First-principles data

HSE06 gives orthorhombic CdSnSeTe (Pmc2₁) (at the lattice parameters of SnGeSeTe) a computed band gap E_g of 0.00 eV.
LDA (VWN) gives CaAg2La (Fm-3m) (on the lattice of CaMg2La) a computed band gap E_g of 0.00 eV.
HSE06 predicts that monoclinic AlCuSeS (Cc) has a computed band gap E_g of 2.67 eV.
HSE06 predicts that orthorhombic TiTa₃Si₂ (titanium tantalum silicide) (Fmm2) (biaxially strained by +1% in the (001) plane) has a computed band gap E_g of 0.00 eV.
HSE06 gives triclinic InLiNa₂Br₄Cl₂ (P1) a computed band gap E_g of 4.24 eV.
HSE06 gives tetragonal Al₂CuAsSe₂ (I4̄m2) a computed band gap E_g of 1.88 eV.
TPSSh gives monoclinic HgZnCdSe₃ (mercury zinc cadmium selenide) (Cc) (uniaxially strained by +1% along [010]) a computed band gap E_g of 0.92 eV.
non-SCC DFTB (tight binding) predicts that zinc blende boron nitride (+2% strain along [001], no Poisson relaxation) has a computed band gap E_g of 8.64 eV. When unstrained BN (cubic (zincblende), F-43m) is measured, the band gap is 6.0 eV (indirect).
HSE06 predicts that rhombohedral Al₅P₃As₂ (R3m) (+2.4% biaxial strain in (0001), no Poisson relaxation) has a computed band gap E_g of 2.17 eV.
AM05 predicts that Ruddlesden-Popper barium orthostannate has a computed band gap E_g of 2.81 eV.
GW (G0W0 from HSE06) gives rhombohedral Zn₂InAl₃O₈ (zinc indium aluminum oxide) (R3̄m) a computed band gap E_g of 5.49 eV.
PBE0 predicts that rhombohedral ScZn₃InO₆ (scandium zinc indium oxide) (R3m) has a computed band gap E_g of 3.73 eV.
evGW@r²SCAN predicts that tetragonal lanthanum niobate (P4/nbm) has a computed band gap E_g of 6.27 eV. Measurements on LaNbO4 (monoclinic fergusonite, C2/c) find a band gap of 4.35 eV (powder, UV-vis diffuse reflectance).
HSE06 predicts that tetragonal SrBaSi (strontium barium silicide) (P4₂/mmc) has a computed band gap E_g of 0.24 eV.
LDA predicts that monoclinic Cs₂SiS₃ (C2/m) (uniaxially strained by -1.5% along [010]) has a computed band gap E_g of 2.75 eV.
r²SCAN+rVV10 predicts that tetragonal Au-Li compound Au₅Li (P4/mmm) has a computed band gap E_g of 0.00 eV.